Computed values

r2SCAN+U predicts that Sr2MnZrO6 [Fm-3m, #225] has a magnetization of 0.00 T. r2SCAN+U predicts that KMnF3 [Cmcm] has a volume per atom of 14.4 Å³ per atom. Measurements on KMnF3 (Pm-3m) find a volume of 14.65 Å³/atom (293 K, diffraction). PBE gives Cs6PtI2 [Fm-3m, #225] a magnetic moment per atom of 0.00 μ_B/atom. HSE06 predicts that AcAuUO6 [I-4, #82] has a calculated smallest direct gap of 3.40 eV. HSEsol predicts that lithium antimonide [Fm-3m, #225] has a formation enthalpy of -0.74 eV per atom. r²SCAN predicts that silver diphosphide [P21/c, #14] has a volume per atom of 18.9 Å³ per atom. In the lab, it shows a volume of 18.76 Å³/atom (diffraction). HSE06 gives NaFeS2 [I-42d, #122] a formation enthalpy of -0.93 eV per atom. r²SCAN gives BaSc2F8 [C2/m, #12] a formation enthalpy of -4.25 eV per atom. r2SCAN+U predicts that Ag3Co2F7 [C2] has a volume per atom of 13.4 Å³ per atom. r²SCAN gives Ni3GaAl2 [P4/mmm, #123] a volume per atom of 11.8 Å³ per atom. r²SCAN predicts that double perovskite Sr2ScIrO6 has a highest magnetic moment on any atom of 0.84 Bohr magnetons, a magnetization of 0.18 T, an abs(P(E_F)) of 100 % and a ferromagnetic stabilization energy relative to the lowest competing magnetic order of 26 meV per magnetic atom. r2SCANh predicts that Na2PtH4 [P4/mmm, #123] has a formation enthalpy of -0.47 eV per atom. HSE06 gives Rb2NaCuCl6 [Fm-3m, #225] a highest magnetic moment on any atom of 0.87 Bohr magnetons, a magnetization of 0.00 T and a ferromagnetic stabilization energy relative to the lowest competing magnetic order of -15 meV per magnetic atom. HSE06 gives Ag3SI [R3] a calculated smallest direct gap of 1.97 eV. Experimentally, Ag3SI (α, Im-3m) has an optical gap of 1.47 eV (298 K, quenched, photoacoustic spectroscopy). r2SCAN+rVV10 gives zinc phosphorus triselenide [R-3, #148] a formation enthalpy of -0.38 eV per atom. r²SCAN gives Ca2TiTcO6 [P21/c, #14] a magnetic moment per atom of 0.00 μ_B/atom.